* wurtzite-kesterite SnZnCu2S4: DFT-r2SCAN volume 19.8 Å³/atom; vs experiment: SnZnCu2S4 (I-4): volume 20.02 Å³/atom (293 K, diffraction)
* PtNiSc2 (space group No. 225): DFT-r2SCAN volume 16.7 Å³/atom
* CsI2F (space group P4/mmm): r²SCAN+rVV10 volume 37.1 Å³/atom
* PbSb2Te4 (space group No. 166): r²SCAN+rVV10 volume 33.2 Å³/atom
* RbCuPdSe5 (space group P21/m): DFT-r2SCAN volume 25.9 Å³/atom
* defect chalcopyrite Al2ZnTe4: r²SCAN+rVV10 volume 30.4 Å³/atom
* La3MnFeS7 (space group P63): DFT-r2SCAN volume 22.9 Å³/atom
* SrHfSb2 (space group R-3m): r²SCAN+rVV10 volume 29.6 Å³/atom
* V2Ca2SrO8 (space group No. 148): r²SCAN+U volume 13.1 Å³/atom
* Ga2BAs3O12 (space group No. 176): r²SCANh volume 12.0 Å³/atom
* perovskite RhCaO3: DFT-r2SCAN volume 11.3 Å³/atom
* GaZnAgSe3 (space group No. 8): r²SCAN+rVV10 volume 23.8 Å³/atom
* Ag11La3 (space group No. 71): r²SCAN+rVV10 volume 21.7 Å³/atom
* AlZn2Hf (space group No. 123): DFT-r2SCAN volume 16.1 Å³/atom
* ordered Mg0.5Zn0.5S (space group No. 33): r²SCANh volume 21.1 Å³/atom
* Mo3Ti5 (space group No. 25): r²SCAN+rVV10 volume 16.2 Å³/atom
* tetragonal double perovskite GaSr2SbO6: r²SCANh volume 12.1 Å³/atom
* Mn4Sr7O13 (space group No. 14): r²SCAN+U volume 14.1 Å³/atom
* Bi2Sc3Se (space group No. 164): DFT-r2SCAN volume 24.7 Å³/atom
* RbKSn2O3 (space group R-3m): r²SCAN+rVV10 volume 21.8 Å³/atom
* Sc4NiAu3 (space group P4/mmm): DFT-r2SCAN volume 18.4 Å³/atom
* Y2Mo2O7 (space group Fd-3m): DFT-r2SCAN volume 12.3 Å³/atom; vs experiment: volume 12.17 Å³/atom (diffraction)
* DyV2Fe10 (space group Immm): DFT-r2SCAN volume 13.4 Å³/atom
* AlSe (space group R3m): r²SCAN+rVV10 volume 25.0 Å³/atom
* Co4Zr3Ge2Si2 (space group No. 71): DFT-PBEsol volume 14.1 Å³/atom
* TlCd3Li6 (space group No. 11): DFT-r2SCAN volume 18.2 Å³/atom
* Zr4CuS8 (space group No. 216): DFT-r2SCAN volume 21.8 Å³/atom
* Ag3ZrTe4 (space group P-43m): DFT-r2SCAN volume 33.4 Å³/atom
* CdCu2SiTe2Se2 (space group No. 5): DFT-r2SCAN volume 25.1 Å³/atom
* Sn2Hf5 (space group No. 72): r²SCAN+rVV10 volume 21.9 Å³/atom
* AlOs (space group No. 221): DFT-PBEsol volume 13.4 Å³/atom
* AlCu2BS4 (space group No. 82): DFT-r2SCAN volume 16.1 Å³/atom